Formula & Symmetry & Case & Theory & Atomic volume [Å³/atom] & measured \\
\hline
CaF2 & Fm-3m & - & AFQMC & 13.5 & volume 13.59 Å³/atom (298 K, diffraction) \\
stannite-type Cu2GeHgS4 & - & +1% equibiaxial strain in (110) & GAM & 21.7 & unstrained Cu2GeHgS4 (I-42m): volume 19.84 Å³/atom (diffraction) \\
MoNi2 & Fd-3m & - & r²SCAN+rVV10 & 11.8 & - \\
Cd2HgMg2Te5 & R3m & under 3 GPa & HSE06 & 32.5 & - \\